Crystal, Space group, System, measured, Theory, Remark, Result
cubic Nb4GeSe8, "F-43m, no. 216", "(001) slab, 15.6 Å film", -, HSE12, -, workfunction 4.7 eV
trigonal Sc5Sb3S, "P-31m, no. 162", "N_{S} center, 1 in 6", -, PET-OMat-S (machine-learned potential), -, substitution energy E_sub 0.6 eV
CaMgLaPt2, F222, -, -, HSE06, -, density of states N(E) averaged over approximately EF ± 0.4 eV 0.438 states/eV per atom
GaAl2AsSb2, Cm, "(010) surface, 6.4 Å film", -, r2SCAN, -, E_surf 0.7 J/m²
TlCuSe, P4/nmm, "neutral Tl vacancy, 24-atom cell", -, r²SCAN+rVV10, -, mean outward displacement of first-shell atoms from the defect site -0.032 angstrom; largest atomic shift in the host crystal 0.093 angstrom
orthorhombic Mg2Zn3SSe4, "Imm2, no. 44", "(010) slab, 8.1 Å film", -, LDA, -, ionization potential 6.1 eV
hexagonal potassium barium antimonide KBaSb, "P6_3/mmc, no. 194", -, -, r2SCAN, -, hole effective mass (harmonic mean over directions) 0.208 m0
orthorhombic tungsten titanium oxide WTi3O8, "Pmm2, no. 25", "neutral Va_{O} center (site 1 of 6), 24-atom cell", -, r2SCAN, -, mean outward displacement of first-shell atoms from the defect site -0.401 angstrom; largest atomic shift in the host crystal 0.683 angstrom
SrPdP, I41md, -, -, PET-OMAD-S (machine-learned potential), -, modulus of rigidity (Hill average) 38.04 GPa; Hill-averaged Young's modulus 98.86 GPa; C11 125.6 GPa; C12 45.64 GPa; C13 61.47 GPa; C33 161.7 GPa
tetragonal strontium scandium arsenide SrScAs, "P4/nmm, no. 129", -, -, r2SCAN, -, lattice constant a 4.277 angstrom; c 9.761 angstrom; crystal density 3.859 g/cm^3; nearest-neighbor distance averaged over all atoms 2.945 angstrom; closest atom–atom distance 2.772 angstrom
Sr2Ag2In intermetallic, -, "(101) surface slab, about 9 Å thick (on the ordered crystal's own axes), with Ca for the outermost Sr", -, HSE06, -, workfunction 2.9 eV
hexagonal Mg3Ir2RhSn3 intermetallic, "P-62m, no. 189", "neutral Mg_{Sn} center, 27-atom cell", -, optB88-vdW, -, density of states N(E) averaged over approximately EF ± 0.4 eV 0.444 states/eV per atom
monoclinic NiPt intermetallic, "P2/m, no. 10", -, "Ni0.5Pt0.5 (alloy, Fm-3m): ordered moment = 0.28 μB (for Ni, magnetic diffuse neutron scattering)", PBEsol, -, density of states N(E) averaged over approximately EF ± 0.4 eV 1.483 states/eV per atom; spin polarization around the Fermi energy -39.81 %; highest spin magnetic moment among all atomic sites 0.745 μ_B
trigonal NiAgCu2In2 intermetallic, "P3m1, no. 156", -, -, HSE06, -, density of states N(E) averaged over approximately EF ± 0.2 eV 0.234 states/eV per atom
YNi2In, P63/mmc, -, -, MACE-MPA-0 (machine-learned potential), -, softest optical mode frequency at q = 0 (negative if unstable) 68.09 1/cm
hexagonal perovskite Ba5Ta4O15, -, "Re_{Ta} center (3-fold site), 1 in 4", -, r²SCAN+rVV10, doubtful: it includes the strain energy of another functional's geometry, substitution energy E_sub 5.7 eV
tetragonal In8Sn intermetallic, "I4/mmm, no. 139", "(110) slab, 6.8 Å film", -, r2SCAN, -, E_surf 0.4 J/m²
triclinic PtTeS4, "P-1, no. 2", -, -, r²SCAN+D3(BJ), -, modulus of rigidity (Hill average) 18.21 GPa; Hill-averaged Young's modulus 46.04 GPa; Poisson's ratio νH in the Hill approximation 0.264
enargite-type copper(I) tetrathiophosphate, -, "Si_{S} center (site 2 of 3), 1 in 16", -, HSE06, -, computed widest band gap in the vicinity of the Fermi level 0.595 eV; computed energy separation between the highest filled and lowest empty states 0.462 eV
orthorhombic magnesium chromium gallium sulfide MgCrGaS4, "Imma, no. 74", "neutral Va_{Cr} center, 28-atom cell", -, r2SCAN, doubtful, net μ_spin per cell 6 μ_B
trigonal Hf2Ni3CuAl2 intermetallic, "P3m1, no. 156", -, -, r2SCAN, -, lattice constant a 4.085 angstrom; c 7.972 angstrom; crystal density 9.378 g/cm^3; nearest-neighbor distance averaged over all atoms 2.492 angstrom; closest atom–atom distance 2.415 angstrom
monoclinic Al2S2Se, "C2/m, no. 12", "free-standing 2D crystal, 4 layers", -, rVV10, -, electron affinity 3.9 eV
hexagonal Ag3InGa3 intermetallic, "P6_3/mmc, no. 194", "(0001) slab, 7.1 Å film", -, PBEsol, -, computed band gap 0.0 eV
triclinic mercury bismuth telluride Hg5BiTe6, "P1, no. 1", far pair, -, LDA, doubtful: it includes the strain energy of another functional's geometry, defect pairing energy (negative when pairing is favourable) -0.421 eV